DFT results

crystal & symmetry & functional & remark & result & measured \\
\hline
CsIBr$_4$ & #15 & r²SCAN & - & r2SCAN band gap without spin-orbit coupling 2.16 eV & - \\
LaAg$_3$S$_3$ & #148 & r²SCAN & - & electron occupation of the 4d subshell per silver atom 9.8; occupied Ag 4d band center relative to the valence band maximum -3.26 eV; electron occupation of the 5d subshell per lanthanum atom 1.9; electron occupation of the 4f subshell per lanthanum atom 0.2; occupied La 4f band center relative to the valence band maximum -1.21 eV; electron occupation of the 3p subshell per sulfur atom 4.9 & - \\
C$_{12}$H$_{32}$CaO$_{19}$ & #5 & HSE & - & calculated band gap 6.49 eV & - \\
Ti$_3$Cu$_2$O & #213 & r²SCAN & - & electron occupation of the 3d subshell per titanium atom 2.9; occupied Ti 3d band centre relative to E$_F$ -1.73 eV; electron occupation of the 3d subshell per copper atom 9.7; occupied Cu 3d band centre relative to E$_F$ -3.33 eV; electron occupation of the 2p subshell per oxygen atom 4.9; occupied O 2p band centre relative to E$_F$ -7.37 eV & - \\
Na2SrAg2Sb2 & R-3m & r²SCAN+rVV10 & - & hole eff. mass (ab plane) 0.14 m0; hole effective mass along the c axis 8.1 m0 & - \\
TaRu$_2$Be & #225 & r²SCAN & - & density of states at the Fermi level with spin-orbit coupling 0.78 per eV per atom; binding energy per atom relative to free atoms (SOC included) 6.29 eV per atom & - \\
Pt$_2$AuIn$_2$ & #71 & r²SCAN & - & reflectivity for light of wavelength 450 nm 53 %; reflectivity for light of wavelength 550 nm 48 %; reflectivity for light of wavelength 633 nm 53 %; reflectivity for light of wavelength 650 nm 55 % & - \\
Mg$_3$PtGa$_3$ & #12 & r²SCAN & - & interband ε$_2$ at 0.5 eV 88; interband ε$_2$ at 0.75 eV 62; interband ε$_2$ at 1 eV 44; interband ε$_2$ at 1.25 eV 33; interband ε$_2$ at 1.5 eV 25; interband ε$_2$ at 2 eV 24 & - \\
AgMnS2 & C2/m & r²SCAN & elastically unstable & density 4.79 g/cm^3 & - \\
LiPaSe2 & R-3m & r²SCAN & - & abs(m$_{spin}$) on Pa (SOC) 1.16 μB & - \\
La$_4$Sb$_2$TeS & #74 & r²SCAN+rVV10 & - & interband ε$_2$ at 3 eV 8.5; interband ε$_2$ at 5 eV 7.6 & - \\
Tl$_2$Sn$_2$Si$_2$O$_7$ & #164 & r²SCAN & - & ΔH$_f$ -2.06 eV per atom & - \\
SrNi(CO3)2 & R-3 & r²SCAN+U & - & Θ$_{CW}$ -2.8 K & - \\
ZnIn$_3$AsTe$_4$ & #1 & r²SCAN+rVV10 & - & conduction-band effective mass 0.11 m0 & - \\
TlNiAsO$_4$ & #148 & r²SCAN+U & - & electron occupation of the 6s subshell per thallium atom 1.9; occupied Tl 6s band center relative to the valence band maximum -2.73 eV; electron occupation of the 6p subshell per thallium atom 0.5; occupied Tl 6p band center relative to the valence band maximum -2.49 eV; electron occupation of the 3d subshell per nickel atom 8.2; occupied Ni 3d band center relative to the valence band maximum -2.30 eV & - \\
LiBiZnO$_4$ & #74 & HSE & - & calculated band gap 1.96 eV & - \\
K2PtS15 & Cc & r²SCAN+rVV10 & - & binding energy per atom relative to free atoms (SOC included) 3.30 eV per atom & - \\
δ1-LiZnPO$_4$ & - & r²SCAN shifted to the HSE06 gap & - & direct absorption onset at α = 1 μm⁻¹ 7.23 eV; calculated optical absorption onset relative to E$_g$ 0.97 eV; direct absorption onset at α = 10 μm⁻¹ 7.70 eV; direct absorption coefficient at 589 nm 0.00 per μm; ideal solar cell efficiency η (thickness L = 0.5 μm, direct absorption) 0.0 % & - \\
Zr$_3$NiIr$_2$Zn$_3$ & #189 & r²SCAN & - & ΔH$_f$ -0.65 eV per atom & - \\
half-Heusler MgCuSb & - & r²SCAN & - & elastic modulus c$_{11}$ 119 GPa; elastic modulus c$_{12}$ 53.9 GPa; elastic modulus c$_{44}$ 53.9 GPa & - \\
LaRhGe$_2$Si & #107 & r²SCAN & - & interband ε$_2$ at 0.5 eV 31; interband ε$_2$ at 0.75 eV 28; interband ε$_2$ at 1 eV 20; interband ε$_2$ at 1.25 eV 25; interband ε$_2$ at 1.5 eV 36; interband ε$_2$ at 2 eV 22 & - \\
Pb$_2$Cu$_{10}$O$_4$(SeO$_3$)$_4$Cl$_7$ & #8 & HSE & - & maximum magnitude of the atomic-sphere moment μ(Cu) 0.74 μB; maximum magnitude of the atomic-sphere moment μ(O) 0.19 μB & - \\
RbTlAgF3 & P21/m & r²SCAN & - & splitting of the top two valence bands 0.00 eV & - \\
C$_{22}$H$_{18}$N$_4$O$_2$S$_2$ & #2 & r²SCAN+rVV10 & - & average volume per atom 10.0 Å^3/atom & volume = 10.63 Å³/atom (273 K, diffraction) \\